DFT results

HfCuY2O6 [P4/mmm]; r²SCAN (remark: the magnetic order is undecided); net spin moment 0.09 Bohr magnetons per atom
Nb7S8 [P3m1]; r²SCAN (remark: the magnetic order is undecided); net spin moment 0.00 Bohr magnetons per atom
NbAlO3 [C2/m]; r²SCAN; net spin moment 0.00 Bohr magnetons per atom
MoGaCuO5 [Pca2_1]; r²SCAN; net spin moment 0.00 Bohr magnetons per atom
ZnCr2Ge [I4/mcm]; r²SCAN; net spin moment 0.00 Bohr magnetons per atom
WTiS4 [P6_3/mmc]; r²SCAN; net spin moment 0.00 Bohr magnetons per atom
CuTa5C4 [P6_3/mmc]; r²SCAN; net spin moment 0.00 Bohr magnetons per atom
ScFeGeSe5 [Cmc2_1]; r2SCAN+rVV10; net spin moment 0.00 Bohr magnetons per atom
Ti2FeCoLa4Ge2N6 [P-4m2]; r²SCAN (remark: the magnetic order is undecided); net spin moment 0.06 Bohr magnetons per atom
Cu2HfO4 [P2/c]; r²SCAN; net spin moment 0.00 Bohr magnetons per atom
MoWN4 [C2]; r²SCAN; net spin moment 0.00 Bohr magnetons per atom
CrNa3O4 [Pmn2_1]; r2SCAN+U (remark: the magnetic order is undecided); net spin moment 0.12 Bohr magnetons per atom
Mn5SiB2 [I4/mcm]; r²SCAN; net spin moment 1.21 Bohr magnetons per atom; vs experiment: saturation moment per atom = 0.7662 μB (polycrystal, 5 K, SQUID magnetometry)
L10 AuFe; r²SCAN; net spin moment 1.56 Bohr magnetons per atom
Mo3Al2ScO9 [P-3]; r2SCAN+U; net spin moment 0.00 Bohr magnetons per atom
luzonite-type InGa3P4 [P-43m]; r²SCAN; net spin moment 0.00 Bohr magnetons per atom
V4MnIr [P3m1]; r²SCAN; net spin moment 0.02 Bohr magnetons per atom
RuCa3O5 [P2_12_12_1]; r²SCAN; net spin moment 0.00 Bohr magnetons per atom
AlGaNi2S5 [R3m]; r2SCAN+rVV10; net spin moment 0.00 Bohr magnetons per atom
WRuO6 [P2]; r2SCAN+rVV10; net spin moment 0.00 Bohr magnetons per atom
WAlO5 [Pmm2]; r2SCAN+rVV10 (remark: the magnetic order is undecided); net spin moment 0.07 Bohr magnetons per atom
SrCrO3 (strontium chromite) [C222_1]; r2SCAN+U; net spin moment 0.00 Bohr magnetons per atom
NiW2O7 [Pnma]; r2SCAN+U+rVV10 (remark: the magnetic order is undecided); net spin moment 0.20 Bohr magnetons per atom
Cu2SnO5 [P1]; r2SCAN+rVV10; net spin moment 0.00 Bohr magnetons per atom